Hf2VSe6, sheet, -0.5% biaxial strain in its plane | WC | total magnetic moment per atom 0.1 μB per atom
ordered InSe0.5S0.5 (P-3m1) | DFT (LDA) (remark: doubtful: it includes the strain energy of another functional's geometry) | enthalpy of formation -0.5 eV/atom
Al2LaO6Sc (I-42m), under 1.5 GPa | DFT-PBE | m_h* (harmonic average over directions) 1.059 m_e
CaCu5-type LaCo5 (P6/mmm), +1% biaxial strain in the (0001) plane | SevenNet-l3i5 (machine-learned potential) | cell volume per atom 15 Å^3/atom [observed: unstrained LaCo5 (P6/mmm): volume 14.96 Å³/atom (diffraction)]